Benchmark for CuH8C10O4F6 (P-1)

### Volume
| source | value | notes |
|---|---|---|
| r²SCAN+rVV10 | 9.93 Å³/atom | calculated |
| experiment | 10.74 Å³/atom | 173 K, diffraction |